Simulation summary

formula & symmetry & theory & result & experimental value \\
\hline
cubic perovskite BaIrO3 & - & vdW-DF3-opt2 & net magnetization 0.00 μ_B/atom & BaIrO3 (9-layer polytype, C2/m): saturation moment per atom = 0.006 μB (5 K, magnetisation) \\
Cu2CoSnS4 & I-42m & OFR2 & cell parameter a 5.348 angstrom; unit cell dimension c 10.614 angstrom & a = 5.396, c = 10.789 Å (diffraction) \\